Relaxed structures from a DFT study of interstitial B in Y3Al5O12 (Ia-3d)

They can include metastable forms and reference structures, such as a clean host or a free molecule. Learned potentials proposed many of the starting structures, and made any amorphous part.

A periodic cell (Al20BO48Y12, charge -3), relaxed in r2SCAN with forces of up to 0.32 eV/Å left:
81
Lattice="6.0052 6.0052 -6.0052 6.0052 6.0052 6.0052 6.0052 -6.0052 -6.0052" pbc="T T T"
B 11.579 0.561 -10.337
Al 9 -2.941 -8.995
Al 9.003 3.022 -8.978
Al 10.454 0.005 -8.839
O 13.263 2.476 -8.537
O 9.253 1.225 -8.248
Al 11.989 3.035 -7.497
O 8.406 3.392 -7.237
O 6.719 -4.158 -6.618
O 7.748 -0.352 -6.552
O 12.589 4.271 -6.368
O 11.384 1.842 -6.34
Al 9.059 4.52 -6.066
Al 8.971 -1.484 -5.969
Y 8.933 1.546 -5.954
Y 15.049 4.555 -6.042
Al 5.993 0.049 -5.946
Al 11.992 0.047 -5.931
O 6.588 1.919 -5.589
O 7.797 5.588 -5.601
O 13.833 6.397 -5.396
O 10.169 -0.34 -5.337
O 8.374 -2.621 -4.767
O 14.402 2.703 -4.805
O 9.632 3.424 -4.808
Y 5.968 -3.208 -4.467
Y 11.995 3.069 -4.506
Al 5.971 3.367 -4.484
O 6.379 -0.498 -4.196
O 12.378 0.692 -4.221
O 11.62 5.472 -4.227
O 5.765 5.134 -3.894
O 8.69 1.223 -3.594
O 9.365 7.235 -3.63
O 15.257 4.828 -3.489
O 4.787 2.531 -3.383
O 13.213 8.417 -3.379
O 7.317 3.46 -3.282
Al 8.974 -2.992 -2.998
Y 10.505 -0.02 -3.046
Y 4.531 0.055 -3.011
Al 7.521 0.055 -2.989
Al 9.033 3.012 -2.953
Al 10.481 6.035 -2.997
Y 13.495 6.041 -3.004
Y 7.42 6.072 -2.897
O 10.8 2.477 -2.664
O 13.181 3.69 -2.669
O 4.769 -2.353 -2.6
O 2.666 1.27 -2.47
O 8.62 -1.204 -2.412
O 9.404 4.816 -2.361
O 6.395 0.657 -1.775
O 11.619 6.619 -1.765
Y 6.006 3.073 -1.509
Al 11.987 3.109 -1.528
O 5.546 5.412 -1.54
Y 11.996 8.958 -1.515
O 3.556 3.383 -1.173
O 9.583 8.609 -1.247
O 8.466 2.659 -1.143
O 10.153 0.424 -0.884
O 4.249 -0.317 -0.629
O 7.778 6.411 -0.523
O 11.381 4.24 -0.329
Al 12.038 0.097 -0.232
Al 6.019 0.058 -0.008
Y 2.914 1.498 0.042
Y 9.011 4.527 0.026
Al 9.001 7.551 0.019
O 11.263 10.195 0.05
Al 9.117 1.503 0.061
O 5.42 1.827 0.359
O 6.626 4.261 0.448
O 10.217 6.426 0.625
O 9.523 2.724 1.264
Al 6.003 3.019 1.505
O 8.66 4.846 2.414
O 4.762 3.598 2.617
Al 7.532 6.074 2.957
O 6.39 5.412 4.093

A periodic cell (Al20BO48Y12, charge -2, atomic moments summing to 0.6 μB), relaxed in r2SCAN with forces of up to 0.31 eV/Å left:
81
Lattice="6.0052 6.0052 -6.0052 6.0052 6.0052 6.0052 6.0052 -6.0052 -6.0052" pbc="T T T"
B 11.557 0.52 -10.308
Al 9.006 -2.937 -8.991
Al 9.015 3.009 -8.97
Al 14.993 3.009 -8.998
Al 10.454 -0.015 -8.762
O 13.252 2.451 -8.573
O 9.263 1.224 -8.227
Al 11.993 3.019 -7.498
O 8.408 3.401 -7.223
O 6.728 -4.146 -6.568
O 7.753 -0.351 -6.541
O 12.597 4.256 -6.374
O 11.394 1.83 -6.335
Al 8.977 -1.477 -5.952
Al 9.055 4.525 -6.043
Y 15.047 4.543 -6.043
Al 12.002 0.04 -5.906
Al 6.002 0.053 -5.938
Y 8.936 1.546 -5.937
O 6.59 1.913 -5.574
O 7.813 5.624 -5.548
O 13.817 6.389 -5.398
O 10.178 -0.338 -5.316
O 8.383 -2.631 -4.761
O 14.413 2.7 -4.795
O 9.636 3.423 -4.791
Y 5.985 -3.147 -4.483
Y 12.003 3.065 -4.502
Al 5.973 3.352 -4.483
O 6.383 -0.53 -4.187
O 12.387 0.689 -4.207
O 11.623 5.462 -4.22
O 5.731 5.142 -3.879
O 8.686 1.228 -3.574
O 9.361 7.226 -3.62
O 15.263 4.845 -3.484
O 4.793 2.533 -3.374
O 13.229 8.412 -3.375
O 7.322 3.504 -3.291
Al 7.524 0.045 -2.984
Y 10.51 -0.004 -3.018
Y 4.537 0.055 -3.001
Al 9.034 3.02 -2.959
Al 10.491 6.036 -2.99
Y 13.498 6.038 -2.997
Y 7.464 6.04 -2.869
O 13.189 3.683 -2.659
O 4.78 -2.365 -2.613
O 10.799 2.473 -2.644
O 2.675 1.266 -2.451
O 8.632 -1.204 -2.398
O 9.397 4.826 -2.347
O 6.397 0.652 -1.772
O 11.626 6.619 -1.756
Y 6.015 3.065 -1.501
Al 11.998 3.103 -1.516
O 5.582 5.399 -1.52
Y 12.004 8.956 -1.508
O 8.43 2.68 -1.152
O 3.568 3.401 -1.17
O 9.577 8.607 -1.239
O 10.173 0.439 -0.793
O 4.251 -0.327 -0.625
O 7.792 6.403 -0.526
O 11.384 4.238 -0.315
Al 12.074 0.091 -0.221
Al 6.018 0.043 -0.004
Y 2.973 1.512 0.021
Al 9.043 1.517 0.025
Y 9.018 4.525 0.048
Al 9.012 7.545 0.031
O 11.287 10.203 0.056
O 5.417 1.823 0.366
O 6.64 4.255 0.464
O 10.226 6.42 0.639
O 9.568 2.665 1.257
Al 6.008 3.015 1.517
O 8.672 4.83 2.41
O 4.772 3.596 2.633
Al 7.547 6.066 2.961
O 6.405 5.427 4.109

A periodic cell (Al20BO48Y12, charge -2, atomic moments summing to 0.7 μB), relaxed in r2SCAN with forces of up to 0.33 eV/Å left:
81
Lattice="6.0052 6.0052 -6.0052 6.0052 6.0052 6.0052 6.0052 -6.0052 -6.0052" pbc="T T T"
O 11.444 0.716 -10.193
Al 10.45 -0.027 -8.985
O 13.225 2.435 -8.647
O 9.303 1.167 -8.409
Al 11.998 2.995 -7.537
O 8.476 3.279 -7.286
O 7.751 -0.408 -6.626
O 6.505 -4.185 -6.436
O 11.424 1.743 -6.443
O 12.634 4.183 -6.396
Y 8.978 1.45 -6.05
Al 9.187 4.413 -6.103
Al 8.981 -1.531 -6.029
Y 15.004 4.507 -5.978
O 6.577 1.804 -5.684
O 10.205 -0.391 -5.441
O 13.773 6.367 -5.402
B 7.782 5.575 -5.334
O 9.734 3.16 -4.885
O 8.375 -2.617 -4.796
O 14.393 2.622 -4.786
O 9.003 5.449 -4.581
Y 6.024 -3.035 -4.536
Al 6.008 3.037 -4.531
Y 12.007 2.952 -4.529
O 11.646 5.359 -4.262
O 6.355 -0.582 -4.239
O 12.359 0.59 -4.221
O 8.622 1.202 -3.637
O 15.331 4.765 -3.597
O 4.788 2.403 -3.394
O 7.231 3.545 -3.372
O 9.439 7.397 -3.443
O 13.184 8.403 -3.386
Al 10.389 5.951 -3.133
Al 9.005 -2.946 -2.983
Y 4.49 0 -3.029
Al 7.494 0.007 -3.034
Y 10.485 0.013 -3.024
Al 9.001 2.999 -3.026
Al 14.992 2.988 -3.002
Y 13.435 5.991 -3.009
Y 7.498 6.094 -3.014
O 4.787 -2.438 -2.684
O 10.766 2.393 -2.651
O 13.187 3.603 -2.65
O 8.619 -1.196 -2.407
O 2.62 1.219 -2.426
O 9.396 4.734 -2.268
O 6.402 0.627 -1.814
O 5.618 5.363 -1.81
O 11.587 6.551 -1.844
Y 6.002 2.986 -1.527
Al 11.95 3.044 -1.528
Y 12.012 9.066 -1.508
O 8.371 2.609 -1.224
O 3.593 3.36 -1.234
O 9.606 8.7 -1.174
O 4.354 -0.438 -0.775
O 10.168 0.38 -0.62
O 7.776 6.389 -0.569
O 11.378 4.223 -0.351
Al 6.017 -0.023 -0.038
Al 11.918 0.068 0.04
Y 3.006 1.432 0.025
Al 8.966 1.502 -0.002
Y 8.989 4.508 -0.029
Al 5.997 5.986 -0.022
Al 11.965 6.006 -0.047
Al 9.005 7.519 -0.009
O 5.4 1.763 0.363
O 6.587 4.203 0.351
O 11.282 10.224 0.382
O 10.207 6.381 0.588
O 9.543 2.65 1.196
Al 5.967 3 1.491
O 8.613 4.79 2.414
O 4.79 3.679 2.618
Al 8.994 2.973 2.968
Al 7.48 5.996 3.04
O 6.278 5.398 4.187

A periodic cell (Al20BO48Y12, charge -3), relaxed in r2SCAN with forces of up to 0.26 eV/Å left:
81
Lattice="6.0052 6.0052 -6.0052 6.0052 6.0052 6.0052 6.0052 -6.0052 -6.0052" pbc="T T T"
Al 12.002 0.043 -11.942
O 11.637 0.655 -10.172
Al 9.001 -2.956 -8.894
Al 10.539 0.018 -8.938
Al 8.998 3.064 -8.907
O 13.208 2.452 -8.581
O 9.392 1.234 -8.341
Al 12.034 3.083 -7.441
O 8.366 3.402 -7.143
O 7.712 -0.34 -6.657
O 6.571 -4.162 -6.329
O 11.468 1.847 -6.341
O 12.615 4.252 -6.272
Y 9.077 1.462 -6.031
Al 5.982 0.037 -5.939
Al 8.97 4.532 -5.926
Y 15.014 4.518 -5.934
Al 12.015 6.054 -5.948
Al 8.929 -1.328 -5.783
O 10.378 -0.375 -5.803
O 6.587 1.805 -5.565
O 7.775 5.705 -5.368
O 13.829 6.304 -5.213
O 9.595 3.346 -4.75
O 8.341 -2.592 -4.691
O 14.418 2.64 -4.729
Al 5.992 3.034 -4.457
Y 12.052 3.01 -4.465
Y 5.971 -2.929 -4.439
O 8.697 0.136 -4.332
O 12.335 0.649 -4.164
O 11.644 5.471 -4.167
O 6.263 -0.607 -4.13
O 9.379 7.355 -3.596
O 7.245 3.748 -3.496
O 15.411 4.806 -3.513
O 4.783 2.441 -3.306
O 13.212 8.448 -3.309
Al 7.528 0.052 -2.972
Al 9.056 3.29 -2.958
Y 7.527 6.061 -2.974
Al 10.549 6.196 -3.013
Al 8.985 -2.919 -2.929
Y 4.468 0.027 -2.942
Y 13.516 6.006 -2.913
Y 10.37 0.172 -2.838
O 10.855 2.474 -2.681
O 13.21 3.649 -2.61
O 4.773 -2.331 -2.496
O 8.441 1.577 -2.46
O 9.45 4.992 -2.468
O 2.589 1.258 -2.346
O 8.587 -1.221 -2.183
O 5.76 5.407 -1.852
O 11.636 6.726 -1.751
O 6.266 0.506 -1.727
Al 11.982 3.059 -1.46
Y 6.003 3.102 -1.438
Y 11.992 9.052 -1.447
B 8.342 2.533 -1.244
O 9.617 8.639 -1.156
O 3.459 3.427 -1.096
O 7.8 6.42 -0.586
O 4.176 -0.336 -0.484
O 10.236 0.355 -0.453
O 11.419 4.276 -0.335
Y 8.956 4.379 -0.052
Al 6.072 6.043 0.021
Y 2.996 1.593 0.053
Al 9.019 7.502 0.058
Al 9.042 1.509 0.255
O 5.38 1.838 0.447
O 11.393 10.239 0.41
O 6.61 4.314 0.482
O 10.215 6.393 0.662
O 9.691 2.655 1.441
Al 6.008 3.075 1.548
O 8.597 4.816 2.528
O 4.771 3.693 2.683
Al 7.456 6.041 3.057
O 6.336 5.454 4.284

A periodic cell (Al20BO48Y12, charge -2, atomic moments summing to 0.7 μB), relaxed in r2SCAN with forces of up to 0.29 eV/Å left:
81
Lattice="6.0052 6.0052 -6.0052 6.0052 6.0052 6.0052 6.0052 -6.0052 -6.0052" pbc="T T T"
Al 12.007 0.04 -11.945
O 11.636 0.659 -10.173
Al 9 -2.961 -8.905
Al 10.536 0.022 -8.939
Al 8.998 3.065 -8.917
O 13.213 2.448 -8.574
O 9.384 1.237 -8.358
Al 12.028 3.08 -7.44
O 8.367 3.405 -7.163
O 7.713 -0.358 -6.652
O 6.585 -4.16 -6.324
O 11.46 1.844 -6.339
O 12.607 4.251 -6.271
Y 9.078 1.461 -6.046
Al 5.988 0.037 -5.938
Al 8.968 4.533 -5.948
Y 15.011 4.51 -5.936
Al 12.004 6.044 -5.948
Al 8.937 -1.333 -5.776
O 10.389 -0.393 -5.781
O 6.593 1.806 -5.566
O 7.78 5.7 -5.36
O 13.813 6.293 -5.2
O 9.576 3.347 -4.761
O 8.349 -2.597 -4.689
O 14.415 2.644 -4.729
Al 5.986 3.034 -4.467
Y 12.033 3.016 -4.458
Y 5.985 -2.927 -4.436
O 8.7 0.159 -4.329
O 12.323 0.652 -4.156
O 11.624 5.459 -4.162
O 6.266 -0.611 -4.133
O 9.385 7.347 -3.586
O 7.219 3.746 -3.469
O 15.418 4.803 -3.512
O 4.784 2.443 -3.307
O 13.217 8.446 -3.323
Al 7.534 0.042 -2.976
Al 9.012 3.305 -3.006
Y 7.523 6.094 -2.985
Al 10.538 6.174 -2.994
Al 8.992 -2.918 -2.926
Y 4.477 0.025 -2.935
Y 13.508 5.993 -2.911
Y 10.384 0.16 -2.839
O 10.816 2.519 -2.631
O 13.218 3.642 -2.61
O 4.772 -2.336 -2.506
O 8.467 1.589 -2.448
O 9.422 4.975 -2.433
O 2.596 1.255 -2.345
O 8.596 -1.216 -2.182
O 5.763 5.432 -1.838
O 6.286 0.524 -1.729
O 11.636 6.711 -1.744
Y 5.953 3.136 -1.452
Al 12.009 3.065 -1.454
Y 12 9.051 -1.453
B 8.328 2.464 -1.255
O 9.624 8.64 -1.157
O 3.495 3.424 -1.103
O 7.81 6.413 -0.563
O 4.178 -0.334 -0.498
O 10.238 0.369 -0.447
O 11.388 4.265 -0.336
Y 8.976 4.451 -0.008
Al 6.071 6.045 0.012
Y 2.999 1.59 0.053
Al 9.023 7.515 0.061
Al 9.036 1.467 0.305
O 5.396 1.844 0.43
O 6.653 4.279 0.449
O 11.392 10.241 0.404
O 10.216 6.392 0.659
O 9.689 2.674 1.409
Al 6.006 3.076 1.548
O 8.599 4.825 2.491
O 4.775 3.698 2.677
Al 7.46 6.046 3.054
O 6.342 5.456 4.283

A periodic cell (Al20BO48Y12, charge +1), relaxed in r2SCAN with forces of up to 0.31 eV/Å left:
81
Lattice="6.0052 6.0052 -6.0052 6.0052 6.0052 6.0052 6.0052 -6.0052 -6.0052" pbc="T T T"
Al 11.947 0.042 -11.928
O 11.655 0.586 -10.167
Al 10.534 -0.057 -8.974
Al 9.228 2.909 -9.041
Al 14.991 2.988 -8.983
O 13.246 2.371 -8.647
O 9.365 1.176 -8.44
Al 12.061 3.001 -7.513
O 8.475 3.396 -7.319
O 7.824 -0.369 -6.634
O 11.4 1.79 -6.424
O 12.629 4.214 -6.376
O 6.601 -4.179 -6.326
Al 9.02 -1.519 -6.025
Al 12.028 0.06 -5.976
Y 9.018 1.492 -6.027
Al 9.017 4.5 -6.028
Y 15.009 4.5 -6.013
Al 12.003 5.98 -6.027
O 6.67 1.848 -5.698
O 10.256 -0.408 -5.412
O 7.79 5.61 -5.397
O 13.754 6.391 -5.359
O 8.419 -2.638 -4.802
O 14.417 2.626 -4.789
O 9.602 3.352 -4.82
Y 6.081 -2.939 -4.517
Al 6.01 2.995 -4.525
Y 11.977 3.013 -4.513
O 6.384 -0.566 -4.256
O 12.297 0.769 -4.219
O 11.641 5.396 -4.235
O 8.633 1.217 -3.622
O 15.408 4.746 -3.588
O 9.381 7.221 -3.636
O 4.813 2.358 -3.373
O 7.218 3.602 -3.377
Y 4.5 0.006 -3.041
Al 7.497 0.007 -3.017
Y 10.465 0.016 -2.984
Al 8.999 2.997 -3.034
Y 13.521 5.882 -3.002
Y 7.528 6.002 -3.007
Al 10.534 6.04 -3.029
O 4.865 -2.392 -2.648
O 10.764 2.414 -2.606
O 13.231 3.581 -2.648
O 8.607 -1.213 -2.407
O 2.598 1.126 -2.442
O 9.41 4.799 -2.445
O 11.713 6.694 -1.873
O 6.365 0.6 -1.8
O 5.664 5.345 -1.729
Y 6.023 2.985 -1.539
Al 12.015 2.989 -1.509
Y 12.103 9.203 -1.539
O 8.373 2.645 -1.214
O 3.597 3.331 -1.236
O 9.586 8.651 -1.213
O 4.221 -0.377 -0.629
O 10.156 0.364 -0.568
O 7.817 6.335 -0.577
O 11.468 4.273 -0.428
Y 9.211 4.505 -0.161
Y 2.954 1.466 -0.025
Al 8.965 1.502 0.016
Al 12.056 6.08 -0.047
Al 9.018 7.511 -0.002
O 5.346 1.779 0.31
O 11.386 10.225 0.387
O 10.288 6.421 0.543
O 6.75 4.225 0.612
O 9.737 2.59 1.164
Al 5.788 2.936 1.484
B 7.394 4.241 2.075
O 8.812 4.669 2.128
O 7.329 2.716 2.407
O 4.716 3.566 2.673
Al 7.316 6.015 3.046
Al 9.009 8.959 2.979
O 6.252 5.575 4.371

A periodic cell (Al20BO48Y12, charge -1), relaxed in r2SCAN with forces of up to 0.34 eV/Å left:
81
Lattice="6.0052 6.0052 -6.0052 6.0052 6.0052 6.0052 6.0052 -6.0052 -6.0052" pbc="T T T"
O 11.632 0.593 -10.256
Al 10.472 -0.032 -9.089
Al 9.026 2.953 -8.99
Al 15.009 3.012 -8.985
O 13.239 2.411 -8.674
O 9.343 1.165 -8.475
Al 12.02 3.033 -7.563
O 8.412 3.32 -7.192
O 7.768 -0.351 -6.611
O 11.242 1.833 -6.596
O 6.632 -4.257 -6.386
O 12.659 4.22 -6.421
Al 11.882 0.011 -6.213
Al 8.947 -1.502 -6.004
Y 8.998 1.489 -5.972
Al 9.01 4.473 -5.993
Y 14.988 4.476 -5.996
Al 12.028 5.99 -6.011
O 6.579 1.776 -5.627
O 10.169 -0.391 -5.452
O 7.812 5.628 -5.406
O 13.799 6.361 -5.407
O 8.398 -2.64 -4.781
O 14.14 2.443 -4.763
O 9.535 3.368 -4.743
O 12.088 0.824 -4.644
Y 6.008 -3.018 -4.548
Al 5.982 2.996 -4.512
Y 11.84 3.109 -4.512
O 6.418 -0.609 -4.23
O 11.612 5.435 -4.201
O 15.37 4.717 -3.662
O 8.652 1.21 -3.583
O 9.382 7.222 -3.557
O 4.732 2.403 -3.421
O 7.186 3.584 -3.36
O 13.216 8.407 -3.377
Y 10.6 0.06 -3.061
Y 4.553 -0.041 -3.033
Al 7.542 -0.016 -2.998
Al 8.974 3.002 -2.96
Y 7.5 5.992 -3.03
Al 10.492 5.996 -2.958
Y 13.495 5.966 -3.01
Al 2.99 2.979 -2.868
O 4.827 -2.398 -2.707
O 10.737 2.435 -2.585
O 13.273 3.697 -2.553
O 8.684 -1.212 -2.396
O 9.349 4.788 -2.381
O 2.957 1.19 -2.049
O 5.584 5.344 -1.883
O 6.387 0.598 -1.799
O 11.639 6.609 -1.78
Y 5.976 2.976 -1.511
Al 12.046 2.95 -1.531
Y 12.012 8.991 -1.503
O 8.353 2.639 -1.187
O 3.643 3.416 -1.174
O 9.571 8.609 -1.148
O 7.721 6.359 -0.756
O 10.216 0.35 -0.615
O 4.285 -0.476 -0.54
O 11.433 4.184 -0.379
Al 9.005 1.489 -0.015
Al 12.004 5.977 -0.018
Al 8.936 7.406 -0.005
Y 3.097 1.488 0.11
Y 8.91 4.506 0.102
O 5.424 1.782 0.373
O 6.559 4.247 0.353
O 11.409 10.221 0.364
O 10.215 6.323 0.564
O 9.598 2.617 1.202
Al 6.006 3.019 1.505
B 7.334 7.243 1.892
O 4.784 3.59 2.643
O 8.704 4.704 2.56
Al 7.755 6.023 3.306
O 6.41 5.347 4.234
Al 6.007 5.992 5.993

A periodic cell (Al40BO96Y24, charge -3), relaxed in r2SCAN:
161
Lattice="0 0 -12.0104 0 12.0104 0 12.0104 0 0" pbc="T T T"
Al 9.01 7.446 -12.006
Al 2.981 10.494 -12.008
Y 8.999 10.462 -12
Al 12.006 11.997 -12.005
Al 9.047 1.445 -11.814
O 5.371 1.757 -11.635
O 6.509 4.264 -11.603
O 0.608 7.775 -11.642
O 11.433 10.189 -11.624
O 4.187 5.648 -11.398
O 10.24 6.352 -11.4
O 1.779 11.638 -11.408
O 7.81 0.234 -11.288
O 2.413 3.37 -10.803
O 8.42 8.599 -10.787
O 3.597 9.364 -10.801
O 9.712 2.596 -10.637
Al 6.024 2.973 -10.534
Y 11.989 3.005 -10.524
Al 0.003 8.972 -10.5
Y 6.012 8.992 -10.513
O 11.658 0.606 -10.227
O 0.386 5.399 -10.223
O 6.371 6.626 -10.223
O 5.614 11.38 -10.212
O 3.381 1.22 -9.628
O 8.632 4.776 -9.571
O 2.643 7.212 -9.616
O 9.413 10.765 -9.569
O 7.236 2.379 -9.382
O 4.805 3.588 -9.38
O 10.796 8.393 -9.356
O 1.234 9.572 -9.394
Y 1.527 12.005 -9.071
Al 4.504 0.005 -9.015
Al 3.02 3.004 -9.029
Al 9.03 3.014 -8.976
Al 1.504 6.011 -9.008
Y 4.513 5.994 -9.028
Al 7.508 6.002 -9.019
Y 10.497 5.992 -9.032
Al 3.002 8.998 -9.013
Al 9.007 9.008 -8.962
Y 7.51 11.971 -8.989
Al 10.545 11.986 -8.995
O 1.239 2.417 -8.669
O 7.207 9.587 -8.666
O 10.827 3.659 -8.596
O 4.785 8.397 -8.644
O 9.412 1.195 -8.392
O 2.645 4.796 -8.414
O 8.636 7.213 -8.4
O 3.373 10.792 -8.423
O 11.787 11.37 -7.907
O 5.607 0.63 -7.799
O 6.366 5.41 -7.807
O 0.373 6.623 -7.8
Al 0.06 3.049 -7.524
Y 6.029 2.984 -7.521
Al 6.002 9.012 -7.516
Y 11.978 9.058 -7.5
O 3.611 2.65 -7.235
O 8.404 3.371 -7.224
O 2.412 8.643 -7.235
O 9.544 9.393 -7.164
O 7.73 11.613 -6.719
O 1.835 0.388 -6.641
O 10.234 5.648 -6.586
O 4.223 6.393 -6.625
O 11.5 1.822 -6.415
O 0.654 4.257 -6.386
O 6.595 7.808 -6.38
O 5.378 10.223 -6.4
Al 0.093 0.01 -6.065
Y 9.101 1.432 -6.093
Al 6.016 0.004 -6.001
Al 3.029 1.518 -6.02
Y 3.025 4.522 -6.019
Al 9.003 4.507 -6.011
Al 0.013 6.037 -6.021
Al 6.018 6.017 -6.016
Al 3.013 7.526 -6.017
Y 9.003 7.561 -6
Y 3.024 10.519 -6.019
Al 8.957 10.653 -5.82
O 10.426 11.58 -5.835
O 5.38 4.226 -5.685
O 0.705 10.225 -5.652
O 6.611 1.786 -5.631
O 11.426 7.834 -5.639
O 4.217 0.379 -5.417
O 7.8 5.666 -5.446
O 1.809 6.395 -5.411
O 2.409 2.643 -4.807
O 9.604 3.326 -4.816
O 3.606 8.651 -4.795
O 8.339 9.376 -4.751
Y 0.05 2.986 -4.536
Al 6.003 3.03 -4.536
Y 6.006 9.036 -4.496
Al 0.002 9.073 -4.513
O 8.705 0.089 -4.393
O 0.351 0.598 -4.242
O 11.674 5.454 -4.248
O 5.637 6.615 -4.233
O 6.263 11.366 -4.206
O 3.383 4.797 -3.63
O 9.385 7.313 -3.649
O 2.617 10.797 -3.6
O 7.213 3.763 -3.525
O 4.789 2.408 -3.407
O 1.199 8.426 -3.38
O 10.777 9.675 -3.394
Al 10.563 6.154 -3.071
Al 1.466 0 -3.015
Al 7.534 0.01 -3.036
Al 3.01 3.006 -3.008
Al 9.067 3.268 -3.024
Y 1.512 6 -3.009
Al 4.509 6.015 -3.021
Y 7.513 6.026 -2.976
Al 2.984 9.016 -3.01
Al 8.982 9.052 -2.978
Y 4.496 12.008 -2.989
Y 10.389 0.127 -2.906
O 10.879 2.429 -2.754
O 1.229 3.633 -2.652
O 8.428 1.564 -2.554
O 7.195 8.396 -2.615
O 4.758 9.587 -2.618
O 9.459 4.961 -2.514
O 2.609 1.221 -2.418
O 3.359 7.221 -2.42
O 8.591 10.752 -2.241
O 6.278 0.463 -1.783
O 5.613 5.424 -1.793
O 11.68 6.659 -1.809
O 0.356 11.407 -1.784
Y 6.036 3.007 -1.527
Al 11.998 3.01 -1.524
Al 5.98 8.999 -1.493
Y 11.986 9.028 -1.506
B 8.37 2.491 -1.308
O 3.558 3.378 -1.228
O 9.631 8.582 -1.214
O 2.374 9.367 -1.214
O 1.791 5.646 -0.62
O 7.773 6.366 -0.629
O 4.178 11.623 -0.584
O 10.244 0.29 -0.507
O 0.597 1.788 -0.389
O 11.46 4.235 -0.386
O 5.37 7.778 -0.369
O 6.569 10.18 -0.333
Y 8.953 4.337 -0.091
Y 3.015 1.504 -0.028
Al 2.992 4.505 -0.008
Al 5.999 5.997 -0.007
Al 11.998 6.001 -0.009
Y 2.99 7.503 -0.004
Al 6.008 11.99 0

A periodic cell (Al40BO96Y24, charge -2, atomic moments summing to 0.7 μB), relaxed in r2SCAN:
161
Lattice="0 0 -12.0104 0 12.0104 0 12.0104 0 0" pbc="T T T"
Al 9.014 7.463 -12.002
Al 2.986 10.498 -12.006
Y 9.007 10.458 -11.993
Al 0.004 12.002 -12.001
Al 9.045 1.411 -11.762
O 5.388 1.769 -11.648
O 6.569 4.233 -11.628
O 0.606 7.777 -11.641
O 11.432 10.197 -11.626
O 4.206 5.639 -11.401
O 10.234 6.346 -11.408
O 1.784 11.643 -11.405
O 7.802 0.231 -11.276
O 2.415 3.374 -10.805
O 8.417 8.601 -10.783
O 3.6 9.366 -10.8
O 9.713 2.62 -10.665
Y -0.001 3.011 -10.512
Al 6.021 2.979 -10.529
Al 0.004 8.979 -10.5
Y 6.004 8.995 -10.509
O 11.658 0.616 -10.226
O 0.384 5.401 -10.224
O 6.375 6.611 -10.228
O 5.613 11.383 -10.211
O 3.388 1.226 -9.629
O 8.638 4.784 -9.603
O 2.643 7.213 -9.62
O 9.417 10.765 -9.57
O 7.242 2.385 -9.393
O 4.807 3.598 -9.386
O 10.8 8.392 -9.355
O 1.235 9.576 -9.394
Y 1.532 12.004 -9.063
Al 4.507 0.008 -9.011
Al 3.021 3.007 -9.024
Al 9.032 3.017 -8.981
Al 1.507 6.012 -9.009
Y 4.513 6.003 -9.018
Al 7.513 6.005 -9.018
Y 10.508 6.003 -9.02
Al 3.003 9 -9.011
Al 9.011 9.008 -8.961
Y 7.506 11.958 -8.981
Al 10.549 11.984 -8.995
O 1.24 2.419 -8.661
O 7.21 9.587 -8.663
O 10.825 3.656 -8.6
O 4.786 8.396 -8.64
O 9.412 1.199 -8.412
O 2.645 4.797 -8.413
O 8.642 7.211 -8.397
O 3.377 10.795 -8.42
O 11.785 11.375 -7.899
O 5.614 0.633 -7.796
O 6.375 5.41 -7.806
O 0.378 6.622 -7.798
Al 0.056 3.048 -7.519
Y 6.027 2.988 -7.524
Al 6.003 9.011 -7.513
Y 11.988 9.063 -7.499
O 3.615 2.653 -7.233
O 8.404 3.379 -7.237
O 2.412 8.643 -7.233
O 9.549 9.396 -7.165
O 7.737 11.614 -6.714
O 1.833 0.391 -6.634
O 10.235 5.651 -6.595
O 4.222 6.393 -6.622
O 11.494 1.824 -6.407
O 0.647 4.255 -6.379
O 6.602 7.806 -6.377
O 5.382 10.224 -6.398
Al 0.092 0.013 -6.06
Y 9.105 1.432 -6.106
Al 6.018 0.006 -5.998
Al 3.032 1.519 -6.018
Y 3.019 4.526 -6.019
Al 9.002 4.514 -6.026
Al 0.014 6.037 -6.016
Al 6.017 6.019 -6.019
Al 3.012 7.526 -6.013
Y 9.01 7.568 -6
Y 3.023 10.522 -6.021
Al 8.964 10.647 -5.825
O 10.428 11.578 -5.814
O 5.384 4.229 -5.683
O 6.615 1.79 -5.633
O 11.427 7.832 -5.637
O 0.703 10.228 -5.643
O 4.22 0.382 -5.411
O 7.801 5.664 -5.433
O 1.806 6.396 -5.404
O 2.409 2.645 -4.806
O 9.594 3.333 -4.826
O 3.605 8.653 -4.792
O 8.349 9.379 -4.745
Y 0.04 2.997 -4.527
Al 5.997 3.028 -4.542
Y 6.003 9.041 -4.5
Al 0.003 9.07 -4.509
O 8.704 0.128 -4.383
O 0.343 0.617 -4.223
O 11.662 5.444 -4.241
O 5.635 6.618 -4.231
O 6.27 11.364 -4.201
O 3.384 4.801 -3.627
O 9.384 7.302 -3.639
O 2.615 10.801 -3.598
O 7.208 3.745 -3.509
O 4.791 2.417 -3.4
O 1.201 8.423 -3.377
O 10.781 9.675 -3.387
Al 9.026 3.284 -3.074
Al 10.555 6.136 -3.057
Al 1.471 0.007 -3.009
Al 7.539 0.001 -3.036
Al 3.009 3.011 -3.015
Y 1.515 6.011 -3.013
Al 4.507 6.019 -3.017
Y 7.506 6.057 -2.989
Al 2.986 9.019 -3.007
Al 8.989 9.053 -2.977
Y 4.501 12.003 -2.991
Y 10.401 0.113 -2.914
O 10.837 2.481 -2.703
O 1.237 3.634 -2.65
O 7.199 8.396 -2.611
O 4.761 9.591 -2.616
O 8.463 1.575 -2.526
O 9.436 4.946 -2.485
O 2.615 1.229 -2.414
O 3.362 7.223 -2.411
O 8.601 10.758 -2.24
O 6.298 0.491 -1.784
O 5.623 5.419 -1.796
O 11.676 6.647 -1.802
O 0.357 11.413 -1.78
Al 0.012 3.024 -1.52
Y 5.991 3.039 -1.534
Al 5.981 9.001 -1.49
Y 11.998 9.029 -1.505
B 8.361 2.427 -1.317
O 3.582 3.38 -1.227
O 9.634 8.586 -1.212
O 2.378 9.37 -1.211
O 1.789 5.637 -0.614
O 7.787 6.355 -0.607
O 4.186 11.629 -0.587
O 10.248 0.315 -0.503
O 0.605 1.799 -0.385
O 11.429 4.229 -0.383
O 5.383 7.774 -0.366
O 6.574 10.186 -0.336
Y 8.979 4.398 -0.053
Y 3.014 1.5 -0.022
Al 3.002 4.508 -0.007
Al 6.002 5.995 -0.003
Al 12.005 6.004 -0.007
Y 2.998 7.503 -0.002
Al 6.002 11.986 0.001
